First-principles data

Experimentally, unstrained GaN (P63mc) has a volume of 11.52 Å³/atom (diffraction). Within GGA-PBEsol, wurtzite GaN (biaxial ε∥ = +2%, (0001) plane) is found to have a mean atomic volume of 11.7 Å^3/atom.